Formula; Symmetry; Case; Method; Remark; Result; experiment
CuLaSi3; I4mm; -; GGA-PBEsol; -; density of states within about 0.2 eV of the Fermi level 0.414 states/eV per atom; -
Sr2SSe; P4/mmm; -; PET-OMAD-S (machine-learned potential); -; volume 28.2 Å³ per atom; -
D019 Fe3Sn; P63/mmc; -; HSE12s; doubtful: the cells may be in different spin or electronic states, so their differences needn't come from the stated change; volume 15.6 Å³ per atom; volume 13.98 Å³/atom (diffraction)
beta-Sn; I41/amd; -2% biaxial strain in the (110) plane; HSE06 hybrid DFT; without LO-TO splitting; top optical phonon 132 cm⁻¹; unstrained Sn (beta-Sn, body-centred tetragonal, I41/amd): highest zone-centre phonon 125.1 cm⁻¹ (300 K, Raman scattering)